Computed values

r2SCAN meta-GGA gives the (0001) surface of Au2Ag in P-3m1 (14.1 Å film) (remark: doubtful) an E_vac − EF of 4.9 eV. DFT-LDA gives the V2Cl(001) surface in No. 21 (23.0 Å thick) an E_vac − EF of 4.9 eV. DFT (PBEsol) gives the CSi3(11-20) surface in No. 160 (5.0 Å thick) an E_vac − EF of 5.1 eV. In the lab, In (tetragonal, In type, I4/mmm) shows a work function of 4.08 eV. r2SCAN meta-GGA gives the In(111) surface in No. 229 (9.7 Å thick) an E_vac − EF of 4.0 eV. When the (10-10) surface of Ru (P63/mmc) is measured, the work function is 4.6 eV (single crystal, (10-10) face, recommended from several methods). DFT (PBE) gives the (10-10) surface of hcp Ru in P63/mmc (4.7 Å film) an E_vac − EF of 4.9 eV. RPBE gives the (001) surface of FeB-type TiSi in Pnma (7.4 Å film) an E_vac − EF of 4.0 eV. DFT (PBEsol) predicts that the B2 CoGa(110) surface (10.2 Å thick) has an E_vac − EF of 4.9 eV. PBEsol+D3 gives the BaS2(100) surface in No. 65 (10.8 Å thick) an E_vac − EF of 3.3 eV. DFT (PBEsol) gives the ZrSiS(100) surface in No. 129 (8.9 Å thick) an E_vac − EF of 4.5 eV. In experiments on Sn (I41/amd), the work function is 4.38 eV (average of many determinations). DFT (PBE) gives the Sn(001) surface in No. 64 (12.9 Å thick) an E_vac − EF of 4.0 eV. DFT (PBE) predicts that the ordered W0.5Mo0.5(010) surface in No. 65 (4.5 Å thick) has an E_vac − EF of 4.5 eV. DFT (PBEsol) predicts that the HfWO4(010) surface in No. 65 (10.4 Å thick) has an E_vac − EF of 3.4 eV. DFT (PBE) predicts that the (001) surface of rock-salt YSe in Fm-3m (17.1 Å film) has an E_vac − EF of 2.8 eV. DFT (PBEsol) predicts that the PdNiSi2(001) surface in No. 11 (5.8 Å thick) has an E_vac − EF of 4.6 eV. In experiments on AlN (P63mc), the work function is 4.7 eV. DFT-LDA gives the (110) surface of AlN in Fm-3m (4.3 Å film) an E_vac − EF of 4.6 eV. DFT (PBEsol) predicts that the LiRh2As(110) surface in No. 225 (4.1 Å thick) has an E_vac − EF of 4.2 eV. DFT (PBEsol) gives the PtSb2(11-20) surface in No. 164 (7.9 Å thick) an E_vac − EF of 4.7 eV. r2SCAN meta-GGA gives a (100) film of Sr4As2O (about 7 Å thick (on the ordered crystal's own axes)) an E_vac − EF of 2.9 eV. DFT (PBE) predicts that the (001) surface of β-Ag2Te in P21/c (11.6 Å film) has an E_vac − EF of 4.2 eV. rSCAN predicts that the NaSi2(001) surface in No. 213 (4.8 Å thick) has an E_vac − EF of 3.6 eV. DFT (PBEsol) gives the (100) surface of Pd3Ag in I4/mmm (3.9 Å film) an E_vac − EF of 5.1 eV. DFT-LDA predicts that a neutral missing sulfur atom in a sheet of ordered PtS0.5Te0.5 (36-site supercell) (remark: doubtful) has an E_vac − EF of 4.8 eV. DFT (PBEsol) gives the L10 NiCu(110) surface (10.5 Å thick) an E_vac − EF of 5.0 eV. DFT (PBEsol) predicts that a (110) surface slab of FeRh (approx. thickness 10 Å, Al instead of the outermost Fe) has an E_vac − EF of 4.9 eV. revPBE predicts that the Y2AlSi2(100) surface in No. 71 (12.2 Å thick) has an E_vac − EF of 3.5 eV. DFT (PBE) gives the (111) surface of L12 Fe3Pt in Pm-3m (6.5 Å film) an E_vac − EF of 4.8 eV. DFT-LDA predicts that the ordered TiSi0.5Ge0.5(100) surface in No. 12 (6.5 Å thick) has an E_vac − EF of 3.8 eV. r2SCAN meta-GGA predicts that the FeSb2(001) surface in No. 58 (7.8 Å thick) (remark: doubtful) has an E_vac − EF of 4.4 eV. DFT-LDA predicts that the HfFeGe(10-10) surface in No. 189 (5.6 Å thick) has an E_vac − EF of 4.1 eV. DFT-LDA predicts that the (100) surface of ScZr3Si4 in Imm2 (7.6 Å film) has an E_vac − EF of 3.8 eV. In the lab, the (001) surface of TiC (Fm-3m) shows a work function of 3.8 eV ((001) face, experiment quoted from Oshima et al.). DFT (PBEsol) gives the rock-salt TiC(001) surface (12.9 Å thick) an E_vac − EF of 4.6 eV. DFT (PBE) predicts that the marcasite-type NiSb2(010) surface (12.7 Å thick) has an E_vac − EF of 4.5 eV.